Simulation summary

We ran r2SCAN on tetragonal ZrNbN2 (space group #123) (uniaxial strain ε = -2% along [110]) and found that its theoretical band gap is 0.0 eV.

When rhombohedral LuTlSe2 (space group #166) is calculated with HSE03, the theoretical band gap is 1.2 eV.

We ran HSE06@PBE on tetragonal SrAl2HfO6 (space group #123) (15 GPa) and found that its theoretical band gap is 4.0 eV.

In experiments on AgInO2 (α, delafossite, R-3m), the band gap is 1.92 eV. When 2H-AgInO2 (space group #194) is calculated with B3LYP, the theoretical band gap is 1.9 eV.

When Fe3CoPdNi (space group Cm) (+1.2% uniaxial strain along [001]) is calculated with PBEsol, the theoretical band gap is 0.0 eV.

In experiments on unstrained SiO2 (quartz, P3121), the band gap is 9.0 eV (approximate). We ran HSE06@PBE on SiO2 (space group Pna21) (-1.5% uniaxial strain along [001]) and found that its theoretical band gap is 7.4 eV.

When monoclinic InScO3 (space group #10) is calculated with r2SCAN, the theoretical band gap is 2.0 eV.

We ran LDA on monoclinic ZrCl4 (space group #13) (6 GPa) and found that its theoretical band gap is 2.9 eV.

When PbHfO3 (perovskite, Pbam) is measured, the band gap is 3.4 eV (optical measurement). We ran r2SCAN on cubic PbHfO3 (space group Pm-3m) and found that its theoretical band gap is 2.9 eV.

When Pb3Ta2O8 (space group C2) is calculated with HSE06, the theoretical band gap is 4.2 eV.

In the lab, unstrained WSe2 (2H, P63/mmc) shows a band gap of 1.2 eV. We ran PBE0@PBE on 2H-WSe2 (space group #194) (biaxial ε∥ = -3%, (0001) plane) and found that its theoretical band gap is 2.0 eV.

We ran LAK on orthorhombic InAl3P2As2 (space group #24) and found that its theoretical band gap is 2.0 eV.